Task: estimate the r2SCAN meta-GGA result for Ba1 Nd2 O4 in Pnma.
Answer: volume per atom 17 Å³/atom

Task: estimate the r2SCAN meta-GGA result for C3 N6 Y2 in R-3c.
Answer: volume per atom 16 Å³/atom

Task: estimate the r2SCAN meta-GGA result for palmierite (K2Pb(SO4)2).
Answer: volume per atom 14 Å³/atom
In experiments on K2Pb(SO4)2 (R-3m), the volume is 14.00 Å³/atom (diffraction).

Task: estimate the r2SCAN meta-GGA result for RbZnP3O9 in R32.
Answer: volume per atom 16 Å³/atom